Task: estimate the r²SCAN result for Ca2 Mo1 O4 (Pbca, no. 61).
Answer: volume 13 Å³ per atom

Task: estimate the r²SCAN result for Ir1 O4 Ru1 (Cmmm, no. 65).
Answer: volume 11 Å³ per atom

Q: What does r²SCAN give for AcNb4O6 (P4/mmm)?
A: The volume is 13 Å³ per atom.

Task: estimate the r²SCAN result for Al3 Ga1 Mn1 (Imma, no. 74).
Answer: volume 16 Å³ per atom

Task: estimate the r2SCAN+rVV10 result for K2CN2 (C2/m).
Answer: volume 18 Å³ per atom

Task: estimate the r²SCAN result for Zr2InC MAX phase (P63/mmc).
Answer: volume 18 Å³ per atom

Q: What does r²SCAN give for Hf2 O1 Zr2 (P4/mmm, no. 123)?
A: The volume is 18 Å³ per atom.

Task: estimate the r²SCAN result for Mg1 O2 Sr1 (Pnma, no. 62).
Answer: volume 14 Å³ per atom

Task: estimate the r²SCAN result for Au1 Ge4 K3 (Pmmn, no. 59).
Answer: volume 30 Å³ per atom
In experiments on Au1 Ge4 K3 (Pmmn), the volume is 30.13 Å³/atom (diffraction).

Q: What does r²SCAN give for La2 Mn2 O3 S2 (I4/mmm, no. 139)?
A: The volume is 17 Å³ per atom.

Q: What does r²SCAN give for Mg1 Rh2 Si1 (Fm-3m, no. 225)?
A: The volume is 13 Å³ per atom.

Task: estimate the r²SCAN result for Ag1 Hf5 Sn3 (P63/mcm, no. 193).
Answer: volume 21 Å³ per atom

Q: What does r²SCAN give for Ca1 Gd1 O2 (I41/amd, no. 141)?
A: The volume is 14 Å³ per atom.

Q: What does r²SCAN give for L21 Ni2FeAl?
A: The volume is 12 Å³ per atom.

Task: estimate the r²SCAN result for Al1 As1 Cd1 Se1 (Pmn21, no. 31).
Answer: volume 25 Å³ per atom

Q: What does r2SCAN+rVV10 give for half-Heusler LiMgSb?
A: The volume is 24 Å³ per atom.

Task: estimate the r²SCAN result for Mn1 Ti1 (Pm-3m, no. 221) (no spin).
Answer: volume 13 Å³ per atom

Q: What does r2SCAN+U give for O4 Sn1 V1 (I41md, no. 109)?
A: The volume is 11 Å³ per atom.

Task: estimate the HSE result for calcium metaantimonate (CaSb2O6) (Pbcn, no. 60).
Answer: volume 13 Å³ per atom
In experiments on CaSb2O6 (P-31m), the volume is 13.27 Å³/atom (294 K, diffraction).

Task: estimate the r2SCAN+rVV10 result for Ba1 S4 Sn3 (R-3m, no. 166).
Answer: volume 26 Å³ per atom

Q: What does r2SCAN+rVV10 give for Al1 In2 Sb3 (Imm2, no. 44)?
A: The volume is 33 Å³ per atom.

Task: estimate the r²SCAN result for C1 Ti1 Zr1 (C2/m, no. 12).
Answer: volume 15 Å³ per atom

Q: What does r²SCAN give for NaIO3 (R3m)?
A: The volume is 18 Å³ per atom.
In experiments on NaIO3 (Pna21), the volume is 14.94 Å³/atom (diffraction).

Q: What does r2SCAN+rVV10 give for Ge1 Pb7 Te8 (Fm-3m, no. 225)?
A: The volume is 33 Å³ per atom.